First-principles data

At the EAM (force field) level, AlTa₄TiW₂ (P4/mmm) (2/2 superlattice) (remark: doubtful: it relaxed to a cell whose proportions differ from the given one's by over 8%) shows a mean atomic volume of 17 Å³ per atom.
At the mBEEF level, AlTe (P6₃/mmc) shows a mean atomic volume of 24 Å³ per atom.
At the PBEsol level, FeIrTi₂ (Fm-3m) shows a mean atomic volume of 14 Å³ per atom.
At the rev-vdW-DF2 level, AlGa₂SbSe₄Te₂ (R3m) (2/2 superlattice) shows a mean atomic volume of 27 Å³ per atom.
According to r2SCAN+rVV10, Co₂Mn₂PbSnZr₂ (Pmn2₁) (2/2 superlattice) (remark: doubtful: the cells may be in different spin or electronic states, so their differences needn't come from the stated change) has a mean atomic volume of 17 Å³ per atom.
At the SOGGA level, Na₂SSeSr (P-3m1) (4/4 superlattice) shows a mean atomic volume of 25 Å³ per atom.
At the MACE-MPA-0 (machine-learned potential) level, delafossite AgO₂Sc (R-3m) shows a mean atomic volume of 14 Å³ per atom.
At the PET-OMAD-S+D3(BJ) (machine-learned potential) level, HInS (Pm) (remark: doubtful: it relaxed to a cell whose proportions differ from the given one's by over 8%) shows a mean atomic volume of 20 Å³ per atom.
According to PBEsol, PbRh₅ (Cmmm) has a mean atomic volume of 15 Å³ per atom.
According to PET-OMat-S (machine-learned potential), FeNiCo6Al4 (Pmmm) (1 + 1 superlattice) has a mean atomic volume of 11 Å³ per atom.
At the PET-MAD-S 1.6 (machine-learned potential) level, chalcopyrite MgSiAs2 (I-42d) shows a mean atomic volume of 23 Å³ per atom.
At the SevenNet-0 (machine-learned potential) level, BaCu₂EuF₂Se₂ (P4mm) (1/1 superlattice) shows a mean atomic volume of 19 Å³ per atom.
In the lab, Mo (Im-3m) shows a volume of 15.59 Å³/atom (diffraction). According to LDA, bcc Mo has a mean atomic volume of 15 Å³ per atom.
At the PBEsol level, AlGaSSe₂ (Imm2) (1/1 superlattice) shows a mean atomic volume of 27 Å³ per atom.
At the PBEsol level, As₂HgP₂Zn (R3m) (1/1 superlattice) shows a mean atomic volume of 19 Å³ per atom.
At the PBEsol level, Ag₄AsBi₂PSr₄ (P3m1) (2/2 superlattice) shows a mean atomic volume of 26 Å³ per atom.